Ti-Ta-Mo compound Ti2TaMo3, (110) surface slab, t ≈ 9 Å, outermost Ti atoms replaced with Zr | DFT (PBEsol) | work function: 4.36 eV
Sr6RhPt (P-31c), Al substituting for Pt, 1 in 4 | optB88-vdW | density of states within about 0.4 eV of the Fermi level: 0.691 states/eV per atom
CoPdNi2 (P-6m2), (11-20) surface, 7.7 Å film | DFT (PBEsol) | work function: 4.69 eV
Zr-Co-Ga compound Zr3Co2Ga4 (No. 174), neutral cobalt on the gallium site (12-fold site), 27 atoms/cell | r2SCAN meta-GGA (remark: doubtful) | spin polarisation near the Fermi level: -8.92 % | net spin moment of the cell: 2.783 μB | largest spin moment on one atom: 1.943 μB
RbK2H2F(110) slab (No. 139), film thickness 5.6 Å | HSE06 hybrid DFT | calculated smallest direct gap: 3.714 eV
CrSnO4 (I-4m2), (100) surface, 7.6 Å film | r2SCAN meta-GGA | magnetic moment: 0.33 μB per atom
Sc5AsTe5(100) slab (No. 12), film thickness 18.1 Å | DFT (PBEsol) | density of states within about 0.2 eV of the Fermi level: 0.507 states/eV per atom
Rh-Sn-Pb compound RhSnPb (No. 46) | OFR2 (remark: doubtful: it includes the strain energy of another functional's geometry) | energy of mixing from RhSn2 and RhPb2 in the I4/mcm structure: 18.07 meV/atom
Ba-Pt-Pd-Ga compound Ba2Pt3PdGa4 (No. 21), germanium on the gallium site (site 3 of 3), substitution level 1/12 | optB88-vdW | density of states within about 0.4 eV of the Fermi level: 0.542 states/eV per atom
Mg-Sc-Ir compound MgSc2Ir (No. 225) | MACE-MPA-0 (machine-learned potential) | formation energy: -0.56 eV per atom
HgAsP(11-20) slab (No. 160), film thickness 5.1 Å | HSE06 hybrid DFT | electron affinity: 3.67 eV
Ta3Ti2VC6 (tantalum titanium vanadium carbide) (No. 2), hafnium on the tantalum site (site 2 of 2), substitution level 1/6 | HSE06 hybrid DFT | substitution energy: -0.29 eV
TaMn2Si (Fm-3m) | r2SCAN meta-GGA | magnetic moment: 0.25 μB per atom
CrAs2 (chromium arsenide) (No. 36), (100) surface plane, film thickness 9.1 Å | r2SCAN meta-GGA | mean distance to the nearest neighbour: 2.444 Å | distance between the film's outermost nuclei: 8.404 Å | shortest distance between two atoms: 2.423 Å
Mg3ZnO4 (magnesium zinc oxide) (No. 215), neutral oxygen vacancy, 32 atoms/cell | HSE06 hybrid DFT | calculated widest gap near the Fermi level: 3.200 eV | calculated gap between filled and empty levels: 3.200 eV
CaAlSi (calcium aluminum silicide) (No. 109), antimony on the silicon site, substitution level 1/10 | HSE06 hybrid DFT | density of states within about 0.4 eV of the Fermi level: 0.249 states/eV per atom
La3NbO7 (lanthanum niobium oxide) (No. 20), tin on the niobium site, substitution level 1/4 | HSE06 hybrid DFT | substitution energy: 6.43 eV
15R-SiC (No. 160), molybdenum on the silicon site (site 5 of 5), 5% Mo substitution | PBEsol+DMFT | largest lasting moment of a d shell in the paramagnet: 1.561 μB | largest instantaneous moment of a d shell: 2.173 μB
CrRuIrGa (F-43m), (110) surface, 6.3 Å film | PBEsol+SOC (remark: not the ground state) | work function: 4.80 eV
Ba-Zn-Ga compound BaZn3Ga (No. 107), (100) surface plane, film thickness 4.5 Å | DFT-LDA | work function: 3.17 eV
Ni7GaP2 (nickel gallium phosphide) (No. 139) | HSE06 hybrid DFT | calculated band gap: 0.00 eV
orthorhombic SiSe2 (Ibam), Li substituting for Si, 1 in 12 | BEEF-vdW | net spin moment of the cell: 2.999 μB | largest spin moment on one atom: 0.356 μB
ZnO2 (zinc oxide) (No. 205), indium on the zinc site, substitution level 1/16 | DFT-LDA | net spin moment of the cell: 1 μB | largest spin moment on one atom: 0.334 μB
monoclinic wolframite-type CuWO4(001) slab, film thickness 7.5 Å | HSE06 hybrid DFT (remark: not the ground state) | calculated band gap: 2.96 eV; vs lab value: bulk CuWO4 (triclinic, wolframite-related, P-1): band gap = 2.3 eV (300 K, optical absorption)